{"formula": "selenium dibromide", "sg": "Pbcn", "xc": "r2SCAN+D4", "theoretical density [g cm⁻³]": 4.35}
{"formula": "TcCrNaO4", "sg": "Cmc21", "xc": "r2SCAN+U", "net magnetization [Bohr magnetons per atom]": 0.0}
{"formula": "Na2Tl10O5Cl2", "sg": "P2/m", "xc": "r2SCAN+rVV10", "compression modulus [GPa]": 26}
{"formula": "ferric oxide", "sg": "C2/c", "case": "transition: Curie", "xc": "r2SCAN+U+rVV10 fit to orders", "paramagnetic Curie temperature θ_p by total-energy mapping of magnetic orders [K]": -1372, "experiment": "Fe2O3 (hematite, R-3c): Curie-Weiss temperature -2940 K"}
{"formula": "K3NiO4", "sg": "P-1", "xc": "r2SCAN+U", "volume [Å^3/atom]": 17}
{"formula": "NaCrPO4", "sg": "C2/c", "xc": "r2SCAN+U+rVV10", "volume [Å^3/atom]": 11}
{"formula": "InCuRb2Br6", "sg": "R3", "xc": "HSEsol", "net magnetization [Bohr magnetons per atom]": 0.0}
{"formula": "CaRh2B2", "sg": "Fddd", "xc": "r2SCAN", "compression modulus [GPa]": 162}
{"formula": "Se2Br3Cl", "sg": "R3", "xc": "r2SCAN+D4", "net magnetization [Bohr magnetons per atom]": 0.0}
{"formula": "MnWB", "sg": "Pnma", "case": "transition: Curie", "xc": "PBE force theorem, mean field", "mean-field Curie temperature from the magnetic force theorem [K]": 672}
{"formula": "yttrium oxide", "sg": "R-3c", "case": "compare: structure", "xc": "PBEsol", "V_0 (PBEsol) [Å^3/atom]": 14.28, "PBEsol formation enthalpy ΔH_f at 0 K [eV per atom]": -3.605, "experiment": "Y2O3 (Ia-3): volume 15.07 Å³/atom (298 K, diffraction); Y2O3 (α, Ia-3): formation enthalpy -1905.4 kJ/mol (298 K)"}
{"formula": "MnOF", "sg": "Pmn21", "xc": "r2SCAN+rVV10", "maximum local moment m_max [μ_B]": 3.31, "spontaneous magnetization [T]": 0.00, "FM stabilisation energy against the most favourable competing order [meV per magnetic atom]": -1.2}
{"formula": "Co3NiBaO8", "sg": "R-3m", "case": "double counting: following, kelvin: 600", "xc": "PBEsol+DMFT at 600 K, paramagnetic", "paramagnetic DFT+DMFT gap [eV]": 0.0, "max. long-lived local moment m_z (DMFT, PM phase) [μ_B]": 1.6, "largest equal-time local moment ⟨m_z²⟩^(1/2) from dynamical mean-field theory (DMFT) [μ_B]": 1.74}
{"formula": "magnesite (MgCO3)", "sg": "R-3c", "xc": "HSE06", "theoretical lowest direct bandgap [eV]": 7.77, "theoretical density [g cm⁻³]": 3.00, "experiment": "density 2958 kg/m³, or 2.958 g/cm³ (293 K)"}
{"formula": "Pd3K2S4", "sg": "Fmmm", "xc": "HSE06", "net magnetization [Bohr magnetons per atom]": 0.0}
{"formula": "ScPaF8", "sg": "P4/mcc", "xc": "r2SCAN", "theoretical density [g cm⁻³]": 5.90, "ΔE vs. competing phases [meV/atom]": 23, "E_coh [eV per atom]": 5.81}
{"formula": "Sr2AuH3", "sg": "P-3m1", "xc": "r2SCAN", "net magnetization [Bohr magnetons per atom]": 0.0}
{"formula": "Au6Cu3Mg", "sg": "P4/mmm", "xc": "r2SCAN", "compression modulus [GPa]": 143}
{"formula": "SiO2N", "sg": "Fdd2", "xc": "GW (G0W0@r2SCAN)", "theoretical energy gap [eV]": 10.8}
{"formula": "CN2S2F2", "sg": "Fmm2", "xc": "r2SCAN+D4", "theoretical density [g cm⁻³]": 2.16, "ΔE vs. competing phases [meV/atom]": 388}
{"formula": "Fe2PbSrO5", "sg": "P4/nmm", "xc": "r2SCAN", "volume [Å^3/atom]": 13}
{"formula": "Cs4CoO2Te", "sg": "Cmmm", "xc": "r2SCAN", "theoretical density [g cm⁻³]": 3.54, "E_coh [eV per atom]": 3.18}
{"formula": "CrCo3I8", "sg": "C2/m", "xc": "r2SCAN+U+rVV10", "enthalpy of formation [eV per atom]": -0.3}
{"formula": "FeZnOCl3", "sg": "Pmm2", "case": "transition: Néel", "xc": "r2SCAN+U+rVV10 fit to orders, Monte Carlo", "Néel temperature T_N from a fit to the energies of magnetic orderings [K]": 76}